First-principles data

At the vdW-DF level, orthorhombic calcium fluoride (remark: without LO-TO splitting) shows a highest phonon wavenumber at q = 0 (without LO–TO splitting) of 411 1/cm. In experiments on CaF2 (fluorite, Fm-3m), the highest zone-centre phonon is 323 cm⁻¹ (single crystal, 300 K, Raman spectroscopy). At the Stillinger-Weber (force field) level, HgCdSSe (space group No. 156) (remark: without LO-TO splitting) shows a highest phonon wavenumber at q = 0 (without LO–TO splitting) of 344 1/cm. At the PET-OMAD-S (machine-learned potential) level, hcp Hf (space group P63/mmc) (remark: without LO-TO splitting) shows a highest phonon wavenumber at q = 0 (without LO–TO splitting) of 116 1/cm. According to DFT-PBE, a 2D sheet of GeSe (germanium monoselenide) (remark: without LO-TO splitting) has a highest phonon wavenumber at q = 0 (without LO–TO splitting) of 230 1/cm. At the PET-OMat-S (machine-learned potential) level, SiMoN2 (space group P3m1) (remark: without LO-TO splitting) shows a highest phonon wavenumber at q = 0 (without LO–TO splitting) of 948 1/cm. At the SevenNet-l3i5+D3(BJ) (machine-learned potential) level, GaInPSb (space group No. 25) (remark: without LO-TO splitting) shows a highest phonon wavenumber at q = 0 (without LO–TO splitting) of 330 1/cm. At the PET-OMat-S (machine-learned potential) level, ordered Sc0.5Al0.5N (space group No. 166) ((11-20) in-plane biaxial strain of +2%) (remark: without LO-TO splitting) shows a highest phonon wavenumber at q = 0 (without LO–TO splitting) of 645 1/cm. According to DFT-PBEsol, LuAlO3 (space group P63/mmc) (remark: without LO-TO splitting) has a highest phonon wavenumber at q = 0 (without LO–TO splitting) of 828 1/cm. According to DFT-PBE, B2 ruthenium aluminide (remark: without LO-TO splitting) has a highest phonon wavenumber at q = 0 (without LO–TO splitting) of 311 1/cm. At the RPBE level, InAg (space group No. 187) (+1.5% strain applied along the [11-20] axis) (remark: without LO-TO splitting) shows a highest phonon wavenumber at q = 0 (without LO–TO splitting) of 138 1/cm. At the DFT-PBEsol level, chalcopyrite copper gallium selenide (-0.5% strain applied along the [110] axis) (remark: without LO-TO splitting) shows a highest phonon wavenumber at q = 0 (without LO–TO splitting) of 245 1/cm. Experimentally, unstrained CuGaSe2 (chalcopyrite, I-42d) has a highest zone-centre phonon of 273 cm⁻¹ (single crystal, E mode, Raman). According to GFN1-xTB (tight binding), alpha-gallium(III) nitride ((10-10) in-plane biaxial strain of +0.8%) (remark: without LO-TO splitting) has a highest phonon wavenumber at q = 0 (without LO–TO splitting) of 451 1/cm. Measurements on unstrained GaN (P63mc) find a highest zone-centre phonon of 692 cm⁻¹ (300 K, inelastic x-ray scattering).